Ba1 Mg1 S2 (R-3m) / PET-OMAD-S+D3(BJ) (machine-learned potential) / lowest optical phonon at the zone centre (negative if imaginary): 120.2 cm⁻¹
TiVCd (I4mm) / PBEsol / density of states within about 0.2 eV of the Fermi level: 1.026 states/eV per atom / mean Fermi velocity: 2.493 10⁵ m/s
Ca1 Cr1 O5 Si1 (C2/c) / PBE+U / net moment: 0.25 μB per atom
Al3 As6 B2 Ga1 (Cm), biaxially strained by -1% in the (001) plane / PBE / longest distance from Al to its first shell of neighbours: 2.529 Å / strain normal to the (001) plane: 0.610 %
cobalt fluoride (CoF2) (P4_2/mnm), biaxially strained by -3.6% in the (001) plane / HSE06 / calculated band gap: 4.93 eV
cubic perovskite lead metastannate, Pmmm initial structure / PBE / energy of formation: -1.32 eV per atom
Ge1 O8 Sn1 Zr2 (I-42m) / PBE / bulk modulus: 185 GPa
Cd4 S3 Se3 Zn2 (P3m1) / revTPSS / hole mass (harmonic mean over directions): 0.328 m_e
Ga1 In3 O6 (R3), +3.6% [0001]/[11-20] shear strain / HSE06@PBE / calculated band gap: 2.60 eV
In2 N5 Sc3 (C2/m), +0.5% [001] uniaxial strain / PBE / energy relative to the unstrained cell: 0.329 meV/atom / uniaxial stress, positive in tension: 1.646 GPa
alpha-tin (Fd-3m) / PET-OMAD-S (machine-learned potential) / volume: 34.8 Å³ per atom [experimental value: volume = 34.19 Å³/atom (diffraction)]
Zn5Ga3 (R-3m) / PET-OMAD-S (machine-learned potential) / volume: 15.6 Å³ per atom
Ag1 Cl2 Na1 (P4/mmm), under biaxial strain of +2.4% in the (110) plane, other dimensions fixed / PBEsol / calculated smallest direct gap: 3.155 eV
Cl1 Mg2 P1 (R3m), biaxially strained by +1.2% in the (0001) plane / PBE / calculated band gap: 0.29 eV
Hg1 Mg1 S3 Zn1 (P3m1), biaxially strained by -0.8% in the (0001) plane / GW (G₀W₀@PBE) / calculated band gap: 1.60 eV
K1 Sn2 (Fd-3m), at the lattice parameters of KBi2 / r²SCAN / mean distance to the nearest neighbour: 3.568 Å / mean distance from the Sn site to its 6 nearest neighbours: 3.374 Å
Co3 Cu4 Ni1 (P4/mmm) / EAM (force field) / shear modulus (Hill average): 65.09 GPa / Young's modulus (Hill average): 170.1 GPa / elastic constant C11: 265.2 GPa / elastic constant C12: 60.85 GPa / elastic constant C13: 121.1 GPa / elastic constant C33: 185.8 GPa
As2 Cu1 Ni1 Sr1 (I-4m2), biaxially strained by +0.75% in the (110) plane / PBE / density of states within about 0.2 eV of the Fermi level: 0.469 states/eV per atom
MgZnSe2 (P3m1) / LDA / bulk modulus: 59 GPa
C1 Ge1 Ta2 (P-4m2) / PBEsol / energy of formation: 0.34 eV per atom
scandia (Sc2O3) (R-3c), at 15 gigapascals / MACE-MPA-0+D3(BJ) (machine-learned potential) / volume: 10.8 Å³ per atom [experimental value: Sc2O3 (Ia-3) at ambient pressure: volume = 11.89 Å³/atom (296 K, diffraction)]
wurtzite gallium(III) nitride, under biaxial strain of +2% in the (0001) plane, other dimensions fixed / PBEsol / mean distance to the nearest neighbour: 1.968 Å / shortest distance from Ga to its first shell of neighbours: 1.968 Å / longest distance from Ga to its first shell of neighbours: 1.975 Å
F6 Mn1 W1 (R-3), biaxially strained by +0.8% in the (0001) plane / PBE / volume: 16.6 Å³ per atom
Ge1 Si1 (Iba2) / GFN1-xTB (tight binding) / density of states within about 0.2 eV of the Fermi level: 0.062 states/eV per atom
Mg1 O6 Pb2 Te1 (Fm-3m), biaxially strained by -0.5% in the (001) plane / HSE06@PBE / calculated band gap: 3.93 eV
YScV2Si4S4 (I4mm) / PBEsol / volume: 15.6 Å³ per atom
epsilon-FeSi-type nickel monosilicide, biaxially strained by +0.8% in the (001) plane / PET-MAD-S 1.6 (machine-learned potential) / energy relative to the unstrained cell: 0.265 meV/atom / mean in-plane stress, positive in tension: 0.468 GPa
Si4 Ti1 V1 (Amm2), under biaxial strain of +2.4% in the (010) plane, other dimensions fixed / PBEsol / density of states within about 0.2 eV of the Fermi level: 0.534 states/eV per atom / energy relative to the unstrained cell: 15.49 meV/atom / mean in-plane stress, positive in tension: 7.468 GPa
gallium(II) sulfide (GaS), two-dimensional crystal, in-plane strain: +1.2%, biaxial / WC / lowest optical phonon at the zone centre (negative if imaginary): 66.78 cm⁻¹
rock-salt boron phosphide / SevenNet-l3i5 (machine-learned potential) / shear modulus (Hill average): 89.45 GPa / Young's modulus (Hill average): 201.2 GPa / elastic constant C11: 226.3 GPa / elastic constant C12: 20.80 GPa / elastic constant C44: 81.55 GPa [experimental value: BP (F-43m): shear modulus = 136 GPa, Young's modulus = 324 GPa]
Al1 Au1 Te5 Y2 (P3m1) / rev-vdW-DF2 / density of states within about 0.2 eV of the Fermi level: 0.238 states/eV per atom
HgZn4S5 (I-4m2) / PET-MAD-S 1.6 (machine-learned potential) / shear modulus (Hill average): 27.96 GPa / Young's modulus (Hill average): 74.12 GPa / elastic constant C11: 116.5 GPa / elastic constant C12: 35.02 GPa / elastic constant C13: 59.48 GPa / elastic constant C33: 96.58 GPa